First-principles data

## manganese aluminum [P4/mmm, tetragonal]
mBEEF results
average DOS within approximately ±0.2 eV of the Fermi level: 0.515 states/eV per atom
average Fermi velocity: 5.195 10⁵ m/s
spin polarization P close to the Fermi level: -46.52 %
maximum local spin moment: 3.389 μB
measured: MnAl (τ, P4/mmm): ordered moment 1.94 μB (for Mn)

## Ga$_{3}$AlP$_{2}$As$_{2}$ [Pmm2, orthorhombic], at 1.5 GPa
r2SCAN+D3(BJ) results
theoretical band-gap energy: 1.49 eV

## Nb$_{3}$Fe$_{3}$Ni$_{3}$In$_{2}$Ga [Imm2, orthorhombic]
MACE-MPA-0 (machine-learned potential) results
mean atomic volume: 14.3 Å³/atom

## Nb2SiSb3 [P-4m2]
AM05 results
remark: doubtful: it includes the strain energy of another functional's geometry
formation energy per atom: -0.27 eV/atom

## ScTaN2 [P63/mmc]
MACE-MPA-0 (machine-learned potential) results
mean atomic volume: 10.8 Å³/atom

## SrLaYF$_{8}$ [C2, monoclinic]
DFT (r2SCAN) results
average distance from Y to its 8 nearest neighbors: 2.285 Å
average distance from La to its 8 nearest neighbors: 2.401 Å

## gupeiite (triiron silicide), -2.4% uniaxial strain along [001]
DFT (PBEsol) results
average DOS within approximately ±0.2 eV of the Fermi level: 0.927 states/eV per atom
average Fermi velocity: 2.036 10⁵ m/s
spin polarization P close to the Fermi level: 18.17 %
maximum local spin moment: 2.471 μB
strain-induced change in total energy: 3.581 meV/atom
uniaxial stress (tension positive): -4.494 GPa
measured: unstrained Fe3Si (Fm-3m): ordered moment 2.4 μB (for Fe)

## K$_{2}$Cd$_{2}$OSe$_{2}$ [C2/m, monoclinic], +1.5% biaxial strain in the (010) plane
DFT (r2SCAN) results
theoretical minimum vertical band gap: 1.745 eV

## CdHg$_{3}$Te$_{4}$ [I-42m, tetragonal]
DFT (PBEsol) results
mean atomic volume: 34.5 Å³/atom

## Rb$_{3}$Sc$_{2}$AlSb$_{3}$H$_{3}$ [R3, rhombohedral]
MS1 results
mean atomic volume: 31.0 Å³/atom

## TmBi$_{2}$O$_{4}$Br [P4/mmm, tetragonal], +1.5% biaxial strain in the (001) plane, other dimensions held
PBEsol+U results
maximum local spin moment: 1.953 μB
mean in-plane stress (negative in compression): 3.840 GPa

## Sc$_{2}$InAlN$_{4}$ [P3m1, trigonal]
DFT (PBEsol) results
mean long-wavelength refractive index: 2.540

## Zr4ZnGa [I422]
DFT (r2SCAN) results
average DOS within approximately ±0.4 eV of the Fermi level: 0.893 states/eV per atom

## BaFeRuO$_{6}$ [P312, trigonal]
MGGAC results
net spin moment: 0.67 μB/atom

## Sr2SnI6 [C2/m]
HSE06+D3(BJ) results
theoretical band-gap energy: 2.96 eV

## PbSn$_{3}$Se$_{4}$ [Cmmm, orthorhombic]
MS2 results
theoretical band-gap energy: 0.00 eV